| Formula | Space group | Case | Theory | Total magnetic moment per atom [Bohr magnetons per atom] | lab value |
|---|---|---|---|---|---|
| Fe4Pt3Pd2 | C2/m | (001) slab, 7.7 Å film | GGA-PBEsol | 1.60 | - |
| EuCd2Sb2 | P-3m1 | - | PBEsol+SOC | 1.38 | saturation moment per atom 1.4 μB (trigonal, single crystal, in a saturating field, 2 K, isothermal magnetisation) |
| SrMn2F6 | P-31m | (10-11) slab, 14.0 Å film | HSE | 1.11 | - |
| Co2PdNi | P-6m2 | - | HSE | 1.28 | - |
| Co4Pd | R-3m | (11-20) slab, 7.6 Å film | r²SCAN | 1.58 | - |
| FeCoPt4Ni2 | I4/mmm | (100) slab, 5.7 Å film | GGA-PBEsol | 0.98 | - |
| CrPt5 | Cmmm | (010) slab, 5.8 Å film | r²SCAN | 0.53 | - |
| GdZnAsO | P4/nmm | (100) slab, 3.9 Å film | GGA-PBEsol | 1.75 | - |
| BaSrCrO4 | P21/m | (010) surface, 14.4 Å film | GGA-PBEsol | 0.29 | - |
| Fe5Al4Si | P4/mmm | (110) surface, 4.0 Å film | r²SCAN | 1.25 | - |
| Fe2Co3Ge | P-3m1 | - | HISS | 1.83 | - |
| Y2V2O7 | C2/m | (110) surface, 10.7 Å film | r2SCAN+D3(BJ) | 0.18 | - |